Simulation summary

| Compound | Space group | experimental value | Method | Remark | Result |
|---|---|---|---|---|---|
| BaLaO₂ | P2₁/m, no. 11 | - | DFT (r2SCAN) | - | maximum on-site magnetic moment 0.10 μ_B; saturation magnetic polarisation J_s 0.00 T; magnitude of the spin polarization at the Fermi level 0.00 % |
| CaCuO2 | Cmmm | CaCuO2 (P4/mmm): ordered moment = 0.51 μB (for Cu) | r2SCAN+U | - | maximum on-site magnetic moment 0.58 μ_B; saturation magnetic polarisation J_s 0.00 T; FM stabilisation energy against the most favourable competing order -122 meV per magnetic atom |
| Mn₂Rh₂H | Cmce, no. 64 | - | DFT (r2SCAN) | - | maximum on-site magnetic moment 3.72 μ_B; saturation magnetic polarisation J_s 1.78 T; magnitude of the spin polarization at the Fermi level 59 %; FM stabilisation energy against the most favourable competing order 14 meV per magnetic atom |
| CoRhGe | Cmcm | - | DFT (r2SCAN) | - | maximum on-site magnetic moment 1.68 μ_B; saturation magnetic polarisation J_s 0.00 T; magnitude of the spin polarization at the Fermi level 0.00 %; FM stabilisation energy against the most favourable competing order -53.7 meV per magnetic atom |
| CoAlCrBSe₆ | P1, no. 1 | - | r2SCAN+rVV10 | the magnetic order is undecided | maximum on-site magnetic moment 3.00 μ_B; saturation magnetic polarisation J_s 0.10 T; magnitude of the spin polarization at the Fermi level 12 %; FM stabilisation energy against the most favourable competing order -15 meV per magnetic atom |
| Cu2RhTiO6 | P-1 | - | DFT (r2SCAN) | - | maximum on-site magnetic moment 0.67 μ_B; saturation magnetic polarisation J_s 0.02 T; magnitude of the spin polarization at the Fermi level 11 % |
| Ti2Mn3Ge | P63/mmc | - | DFT (r2SCAN) | the magnetic order is undecided | maximum on-site magnetic moment 2.62 μ_B; saturation magnetic polarisation J_s 0.14 T; magnitude of the spin polarization at the Fermi level 29 % |
| MnAlO₃ | P-1, no. 2 | - | r2SCAN+U | - | maximum on-site magnetic moment 3.28 μ_B; saturation magnetic polarisation J_s 0.00 T; FM stabilisation energy against the most favourable competing order -40 meV per magnetic atom |
| Au3F8 | P21/c | - | r2SCAN+rVV10 | the magnetic order is undecided | maximum on-site magnetic moment 0.57 μ_B; saturation magnetic polarisation J_s 0.08 T; FM stabilisation energy against the most favourable competing order 0.0 meV per magnetic atom |
| Nb₅Co₄Ge | P2/c, no. 13 | - | DFT (r2SCAN) | the magnetic order is undecided | maximum on-site magnetic moment 1.68 μ_B; saturation magnetic polarisation J_s 0.03 T; magnitude of the spin polarization at the Fermi level 3 % |
| MnCo₃ | Pm-3m, no. 221 | Co0.75Mn0.25 (alloy, Fm-3m): ordered moment = 0.6 μB (for Co, average moment), saturation moment per atom = 0.5 μB (magnetisation) | DFT (PBEsol) | - | maximum on-site magnetic moment 2.06 μ_B; saturation magnetic polarisation J_s 0.41 T; magnitude of the spin polarization at the Fermi level 34 %; FM stabilisation energy against the most favourable competing order 96 meV per magnetic atom |
| Zr₂Mn₅Sn₃ | Pmn2₁, no. 31 | - | DFT (r2SCAN) | - | maximum on-site magnetic moment 3.77 μ_B; saturation magnetic polarisation J_s 0.00 T; magnitude of the spin polarization at the Fermi level 0.00 %; FM stabilisation energy against the most favourable competing order -80 meV per magnetic atom |
| Mo₃Mn | Pm-3n, no. 223 | - | DFT (r2SCAN) | - | maximum on-site magnetic moment 3.17 μ_B; saturation magnetic polarisation J_s 0.00 T; magnitude of the spin polarization at the Fermi level 0.00 %; FM stabilisation energy against the most favourable competing order -132 meV per magnetic atom |
| MgMn₂AlGe₂ | P4/nmm, no. 129 | - | DFT (r2SCAN) | - | maximum on-site magnetic moment 3.29 μ_B; saturation magnetic polarisation J_s 0.00 T; magnitude of the spin polarization at the Fermi level 0.00 %; FM stabilisation energy against the most favourable competing order -30 meV per magnetic atom |
| La₂CuSiN₄ | P1, no. 1 | - | DFT (r2SCAN) | - | maximum on-site magnetic moment 0.18 μ_B; saturation magnetic polarisation J_s 0.00 T; magnitude of the spin polarization at the Fermi level 0.00 % |
| NbCrC₂ | R-3m, no. 166 | - | DFT (PBEsol) | - | maximum on-site magnetic moment 1.22 μ_B; saturation magnetic polarisation J_s 0.00 T; magnitude of the spin polarization at the Fermi level 0.00 %; FM stabilisation energy against the most favourable competing order -10 meV per magnetic atom |
| Sr₃Fe₂B₄C₄AsP | Aea2, no. 41 | - | DFT (PBEsol) | the magnetic order is undecided | maximum on-site magnetic moment 0.45 μ_B; saturation magnetic polarisation J_s 0.00 T; magnitude of the spin polarization at the Fermi level 0.00 %; FM stabilisation energy against the most favourable competing order -3 meV per magnetic atom |
| CrHfNSe₂ | P2₁/m, no. 11 | - | r2SCAN+rVV10 | the magnetic order is undecided | maximum on-site magnetic moment 3.08 μ_B; saturation magnetic polarisation J_s 0.40 T; magnitude of the spin polarization at the Fermi level 98 %; FM stabilisation energy against the most favourable competing order 0.0 meV per magnetic atom |
| CrMn₂Pd | P4/mmm, no. 123 | - | DFT (r2SCAN) | - | maximum on-site magnetic moment 3.90 μ_B; saturation magnetic polarisation J_s 0.00 T; magnitude of the spin polarization at the Fermi level 0.00 % |
| FeScSb₂O₆ | P2₁/c, no. 14 | - | r2SCAN+U+rVV10 | - | maximum on-site magnetic moment 3.91 μ_B; saturation magnetic polarisation J_s 0.00 T; FM stabilisation energy against the most favourable competing order -192 meV per magnetic atom |
| VTlH | P2₁/m, no. 11 | - | DFT (r2SCAN) | - | maximum on-site magnetic moment 1.52 μ_B; saturation magnetic polarisation J_s 0.00 T; magnitude of the spin polarization at the Fermi level 0.00 % |
| Hf₆MnSb₂ | P-62m, no. 189 | - | DFT (r2SCAN) | - | maximum on-site magnetic moment 2.65 μ_B; saturation magnetic polarisation J_s 0.00 T; magnitude of the spin polarization at the Fermi level 0.00 %; FM stabilisation energy against the most favourable competing order -27.7 meV per magnetic atom |
| Ni2In2O5 | C2/m | - | r2SCAN+U | - | maximum on-site magnetic moment 1.67 μ_B; saturation magnetic polarisation J_s 0.00 T; FM stabilisation energy against the most favourable competing order -36 meV per magnetic atom |
| W₅Mn₂B₆ | Amm2, no. 38 | - | DFT (r2SCAN) | the magnetic order is undecided | maximum on-site magnetic moment 2.83 μ_B; saturation magnetic polarisation J_s 0.00 T; magnitude of the spin polarization at the Fermi level 0.00 %; FM stabilisation energy against the most favourable competing order -2 meV per magnetic atom |
| hexagonal CsNiF₃ | - | ordered moment = 2.26 μB (for Ni, neutron diffraction); CsNiF3 (phase not stated): saturation moment per atom = 0.12 μB (4.2 K, not the form ordering near 2.7 K) | DFT (r2SCAN) | the magnetic order is undecided | maximum on-site magnetic moment 1.70 μ_B; saturation magnetic polarisation J_s 0.27 T; FM stabilisation energy against the most favourable competing order 0.0 meV per magnetic atom |
| MnTaNb₂S₆ | P6₃22, no. 182 | - | r2SCAN+rVV10 | - | maximum on-site magnetic moment 4.08 μ_B; saturation magnetic polarisation J_s 0.28 T; magnitude of the spin polarization at the Fermi level 55 %; FM stabilisation energy against the most favourable competing order 16 meV per magnetic atom |
| MnSiO₃ | C2/c, no. 15 | - | r2SCAN+U | - | maximum on-site magnetic moment 4.24 μ_B; saturation magnetic polarisation J_s 0.00 T; FM stabilisation energy against the most favourable competing order -13 meV per magnetic atom |
| MnNi₂ | Immm, no. 71 | - | DFT (r2SCAN) | - | maximum on-site magnetic moment 3.50 μ_B; saturation magnetic polarisation J_s 0.00 T; magnitude of the spin polarization at the Fermi level 0.00 % |
| Mn₂Ti₃N₃ | I4/mmm, no. 139 | - | DFT (r2SCAN) | - | maximum on-site magnetic moment 2.61 μ_B; saturation magnetic polarisation J_s 0.00 T; magnitude of the spin polarization at the Fermi level 0.00 %; FM stabilisation energy against the most favourable competing order -155.7 meV per magnetic atom |
| NaCo2N2 | P-3m1 | - | DFT (r2SCAN) | - | maximum on-site magnetic moment 1.57 μ_B; saturation magnetic polarisation J_s 0.00 T; magnitude of the spin polarization at the Fermi level 0.00 %; FM stabilisation energy against the most favourable competing order -85.1 meV per magnetic atom |
| Nb₈Fe₁₅Ru | R-3m, no. 166 | - | DFT (r2SCAN) | - | maximum on-site magnetic moment 2.59 μ_B; saturation magnetic polarisation J_s 1.22 T; magnitude of the spin polarization at the Fermi level 41 %; FM stabilisation energy against the most favourable competing order 5 meV per magnetic atom |
| CrAu₇Bi | R3m, no. 160 | - | DFT (r2SCAN) | the magnetic order is undecided | maximum on-site magnetic moment 3.92 μ_B; saturation magnetic polarisation J_s 0.31 T; magnitude of the spin polarization at the Fermi level 7 %; FM stabilisation energy against the most favourable competing order 0.0 meV per magnetic atom |